Within MACE-MPA-0 (machine-learned potential), the (101) surface of BaAl2Te4 (space group P4/nbm) (5.2 Å film) is found to have an E_surf of 0.18 J m-2.
A (100) film of Pd8Ag (about 8 Å thick ({110} on the underlying cubic axes), with Pt for the outermost Pd) was studied in DFT (r2SCAN), where its electron work function equals 5.30 eV.
The (11-20) surface plane of LiCl (lithium chloride) (space group P63/mmc) (10.6 Å thin film) was studied in hybrid DFT (HSE06), where its mean nearest-neighbour distance equals 2.372 Å, its distance between the top and bottom atomic planes of the slab equals 10.79 Å and its shortest interatomic distance equals 2.370 Å.
Within DD-PBE0, Br-site Se (5-fold site) in Br5 Cl1 Hf1 Rb2 (space group I4mm) (on 1 of 20 sublattice sites) is found to have a theoretical largest eigenvalue gap in the neighborhood of the Fermi level of 3.367 eV, a theoretical energy gap between occupied and unoccupied states of 3.367 eV, a cell spin magnetic moment of 1 Bohr magnetons and a maximum spin magnetic moment on a single atom of 0.608 Bohr magnetons.
Within hybrid DFT (HSE06), calcium vanadium oxide (CaV4O10) (space group Pm) is found to have a near-Fermi-level density of states (DOS, window half-width ≈ 0.4 eV) of 0.015 states/eV per atom and a maximum spin magnetic moment on a single atom of 0.767 Bohr magnetons.
Within TM, manganese ruthenium arsenide (MnRu2As) (space group Fm-3m) is found to have a magnetic moment of 0.99 Bohr magnetons per atom.
Fe substituting for In (6-fold site) in Pt2In3 (space group P-3m1) (16.7% Fe) was studied in HSE12, where its near-Fermi-level density of states (DOS, window half-width ≈ 0.4 eV) equals 0.238 states/eV per atom, its near-EF spin polarization equals -5.21 %, its cell spin magnetic moment equals 3.576 Bohr magnetons and its maximum spin magnetic moment on a single atom equals 3.580 Bohr magnetons.
Within hybrid DFT (HSE06), Pu2Ni2Sn intermetallic (space group P4/mbm) (remark: not the ground state) is found to have a near-Fermi-level density of states (DOS, window half-width ≈ 0.2 eV) of 0.486 states/eV per atom, a near-EF spin polarization of 33.50 % and a maximum spin magnetic moment on a single atom of 4.702 Bohr magnetons.
Within DFT (PBEsol), CrCo (space group Pmma) is found to have an E_form of 0.00 eV atom⁻¹.
A neutral Rh vacancy (site 2 of 3) in Rh3Cu (space group C2/m) (32-atom cell, Cu-rich) was studied in MACE-MPA-0 (machine-learned potential), where its E_f equals 1.62 eV.
The (10-11) surface plane of Pd7Ag2 intermetallic (space group P-31m) (10.6 Å thin film) was studied in EAM (force field), where its E_surf equals 1.58 J m-2.
Sc-site Y (site 1 of 2) in Sc2Se3 (scandium sesquiselenide) (space group C2/c) (on 1 of 12 sublattice sites) was studied in DFT (PBEsol), where its energy of substitution equals -0.34 eV.
barium strontium gold oxide (BaSr3Au2O) (space group Immm) was studied in DFT (r2SCAN), where its density equals 6.361 g/cm³, its mean nearest-neighbour distance equals 2.794 Å, its length of lattice vector a equals 4.959 Å, its unit-cell parameter b equals 5.204 Å, its unit cell dimension c equals 16.39 Å and its average bond length from Ba to its 2 closest atoms equals 2.602 Å.
Within DFT (r2SCAN), Br1 H1 Yb1 (space group P4/nmm) is found to have a Hill shear modulus of 18.00 GPa, a modulus of elasticity (Hill average) of 42.99 GPa, a second-order elastic constant C11 of 90.59 GPa, a second-order elastic constant C12 of 13.44 GPa, a second-order elastic constant C13 of 13.20 GPa and a second-order elastic constant C33 of 16.25 GPa.
The (110) surface plane of TiPdZnAl intermetallic (space group F-43m) (4.4 Å thin film) was studied in DFT (r2SCAN), where its E_surf equals 1.54 J m-2.
ordered In0.5Ga1.5S3 (space group P1) was studied in PET-OMat-S+D3(BJ) (machine-learned potential) (remark: doubtful: the cell and its end members may not have kept one structure), where its mixing energy relative to Ga2S3 and In2S3 in the Cc structure equals 4.463 meV atom⁻¹.
antiperovskite Ca3SnO was studied in HSE12, where its theoretical largest eigenvalue gap in the neighborhood of the Fermi level equals 0.585 eV and its theoretical energy gap between occupied and unoccupied states equals 0.585 eV.
Within DFT (PBEsol), Ca2PdAl3 intermetallic (space group P63/mmc) is found to have a lowest q = 0 optical phonon frequency ν_opt (minus sign if imaginary) of 104.0 1/cm.
The (001) surface plane of OsGa2 intermetallic (space group Fddd) (10.9 Å thin film) was studied in WC, where its electron work function equals 4.70 eV.
O-site P (site 3 of 8) in triclinic bismuth orthotantalate (on 1 of 16 sublattice sites) was studied in hybrid DFT (HSE06), where its length of lattice vector a equals 5.735 Å, its unit-cell parameter b equals 7.987 Å, its unit cell dimension c equals 7.719 Å, its avg. dopant–NN distance (2 neighbors) equals 2.531 Å and its relative variation of the volume per atom equals 5.554 %.
Within DFT (PBEsol), Se-site Bi in GeSe2 (germanium(IV) selenide) (space group I-42d) (on 1 of 32 sublattice sites) is found to have an energy of substitution of 1.08 eV.
Within hybrid DFT (HSE06), Cu-site Pd in MgYCu2 intermetallic (space group Fm-3m) (dopant: Pd, 12.5%) is found to have a near-Fermi-level density of states (DOS, window half-width ≈ 0.4 eV) of 0.560 states/eV per atom.
Within AM05, K-site Sr (9-fold site) in Ruddlesden-Popper K3Ni2F7 (on 1 of 6 sublattice sites) (remark: not the ground state) is found to have an energy of substitution of -2.41 eV.
BaSi2 (space group R-3m) was studied in TPSS, where its near-Fermi-level density of states (DOS, window half-width ≈ 0.4 eV) equals 0.348 states/eV per atom.
A neutral P vacancy (site 1 of 6) in In2Ga5P6As (space group P1) (42-atom cell, from the pure elements) was studied in hybrid DFT (HSE06) (remark: doubtful: it includes the strain energy of another functional's geometry), where its E_f equals 3.12 eV.
Experiment gives ZrNCl (R-3m) a band gap of 2.5 eV. α-ZrNCl (space group Pmmn) was studied in GW (G0W0 from r2SCAN), where its theoretical E_gap equals 2.94 eV.
A neutral missing P atom (next to 4 In) in ordered In0.75Ga0.25P0.75As0.25 (space group P3m1) (32-atom simulation cell) was studied in MS0, where its theoretical energy gap between occupied and unoccupied states equals 0.000 eV.
Within hybrid DFT (HSE06), the neutral O interstitial in MgTa3Fe8 intermetallic (space group Cm) (36-atom simulation cell) is found to have a cell spin magnetic moment of 52.16 Bohr magnetons and a maximum spin magnetic moment on a single atom of 2.929 Bohr magnetons.
NiAu4Cu2 intermetallic (space group I4/mmm) was studied in OFR2, where its near-Fermi-level density of states (DOS, window half-width ≈ 0.4 eV) equals 0.479 states/eV per atom.
Within DFT (PBEsol), a gamma-manganese(IV) oxide(001) slab (space group C2/m) (10.5 Å thin film) (remark: not the ground state) is found to have an E_surf of 0.79 J m-2.
tantalum niobium tungsten carbide (Ta2NbWC4) (space group R3m) was studied in DFT (PBEsol), where its second-order elastic constant C33 equals 578.4 GPa, its second-order elastic constant C44 equals 269.9 GPa, its polycrystalline Poisson's ratio ν (Hill average) equals 0.240, its longitudinal sound speed in the polycrystalline material equals 6.964 km s⁻¹, its aggregate shear-wave velocity VS equals 4.073 km s⁻¹ and its Debye temperature from elastic wave velocities equals 608.9 K.
A neutral V-on-Nb antisite (site 4 of 4) in NbVCo2Ge2 (space group Pm) (48-atom cell) was studied in DSH+SOC, where its theoretical largest eigenvalue gap in the neighborhood of the Fermi level equals 1.091 eV and its theoretical energy gap between occupied and unoccupied states equals 1.091 eV.